Simulation summary

cubic TiEuO3 / HSE06+D3 / calculated direct gap Eg^dir 0.60 eV
perovskite ScGdO3, on the r2SCAN structure / LC-ωPBE / calculated direct gap Eg^dir 11.69 eV
LiNbO3-type TaLiO3, on the r2SCAN structure / evGW0 / calculated direct gap Eg^dir 6.21 eV [experiment: smallest direct gap 4.9 eV (298 K)]
Ba2BiInS5 [Cmc21], on the r2SCAN+rVV10 structure / LC-ωPBE / calculated direct gap Eg^dir 7.37 eV
olivine MnLiPO4 / r2SCANh / calculated direct gap Eg^dir 5.01 eV
Nb6K4O17 [Pna2_1] / r2SCANh / calculated direct gap Eg^dir 4.17 eV [experiment: band gap 3.4 eV (layered structure)]
NbI5 [P-1] / HSEsol / calculated direct gap Eg^dir 1.50 eV
monoclinic WCaSr2O6, on the r2SCAN structure / G0W0 from HSE06 / calculated direct gap Eg^dir 5.63 eV [experiment: optical gap 3.6 eV (at room temperature, from the onset of optical absorption)]
zinc-blende AlP [F-43m] / BLYP / calculated direct gap Eg^dir 2.89 eV [experiment: smallest direct gap 3.63 eV (zincblende, at zone centre, extrapolated to 0 K)]
KSb [P2_1/c] / HSEsol / calculated direct gap Eg^dir 1.23 eV [experiment: band gap 0.9 eV]
Sm2Mn3Sb4S12 [C2/m], on the r2SCAN structure / r2SCAN0 (remark: 4f levels left out) / calculated direct gap Eg^dir 2.83 eV [experiment: optical gap 1.5 eV]
CaSnSiO5 [C2/c] / r2SCAN0 / calculated direct gap Eg^dir 6.87 eV
calcite-type FeBO3 [R-3c] / DFT-PBE / calculated direct gap Eg^dir 0.82 eV
Ag5IO6 [R-3c] / optB86b-vdW / calculated direct gap Eg^dir 0.12 eV [experiment: band gap 1.4 eV (optical)]
Sb5O7I [P21/c], on the r2SCAN+rVV10 structure / r2SCAN0 / calculated direct gap Eg^dir 4.50 eV [experiment: optical gap 3.3 eV (2MC, single crystal, 298 K, optical absorption edge)]
HgCl2 [Pnma], on the r2SCAN+rVV10 structure / r2SCAN0 / calculated direct gap Eg^dir 5.12 eV [experiment: band gap 4.4 eV]
ZnDyCsTe3 [Cmcm] / MS2 (remark: 4f levels left out) / calculated direct gap Eg^dir 1.48 eV [experiment: band gap 2.12 eV (approximate value)]
monoclinic Ga2Se3, on the r2SCAN structure / PBEsol-1/2 / calculated direct gap Eg^dir 1.97 eV [experiment: band gap 1.98 eV (β, 300 K, electrical)]
X2-Y2SiO5 [C2/c] / DFT-PBEsol / calculated direct gap Eg^dir 4.85 eV [experiment: optical gap 6.69 eV (8 K)]
jeppeite (K2Ti6O13) [C2/m] / r2SCAN+rVV10 / calculated direct gap Eg^dir 3.39 eV [experiment: band gap 3.5 eV (powder)]
melilite-type MgSr2Si2O7 / r2SCAN0 / calculated direct gap Eg^dir 7.79 eV
α-Cs3Sb2Cl9 [P321], on the r2SCAN+rVV10 structure / HISS / calculated direct gap Eg^dir 3.30 eV [experiment: Cs3Sb2Cl9 (orthorhombic beta phase, Pnma): optical gap 2.86 eV (UV-vis absorption)]
perovskite CoKF3 / B3LYP / calculated direct gap Eg^dir 4.85 eV
eulytine-type Bi4Ge3O12, on the r2SCAN structure / LC-ωPBE / calculated direct gap Eg^dir 10.11 eV [experiment: band gap 4.1 eV (eulytite, 298 K, approximate value)]
Sc2Cu2Sr3O5S2 [I4/mmm] / r2SCAN0 / calculated direct gap Eg^dir 4.17 eV [experiment: band gap 3.14 eV (undoped)]
jalpaite (CuAg3S2), on the r2SCAN structure / DD-r2SCANH with spin-orbit coupling / calculated direct gap Eg^dir 1.01 eV [experiment: band gap 1.05 eV (room-temperature tetragonal, powder, 300 K, diffuse reflectance)]
Ga4Pb4GeS12 [P-42_1c] / r2SCAN+D3 / calculated direct gap Eg^dir 2.72 eV [experiment: band gap 2.35 eV (optical spectrum)]
alpha-MoNa2O4 / DFT-HSE06 / calculated direct gap Eg^dir 6.16 eV [experiment: optical gap 4.57 eV (absorption edge from [F(R)hv]^2 plot, UV-Vis diffuse reflectance)]
Ba(N3)2 [P21/m] / DFT-PBEsol / calculated direct gap Eg^dir 3.82 eV
CaFe2O4-type In2SrO4 / revTPSS / calculated direct gap Eg^dir 2.03 eV [experiment: band gap 3.8 eV (orthorhombic, powder, UV-vis diffuse reflectance)]
Na2SiO3 [Cmc2_1] / DFT-HSE06 / calculated direct gap Eg^dir 5.99 eV
Ca10Ge16B6O51 [Pba2], on the r2SCAN structure / PBE0 / calculated direct gap Eg^dir 5.76 eV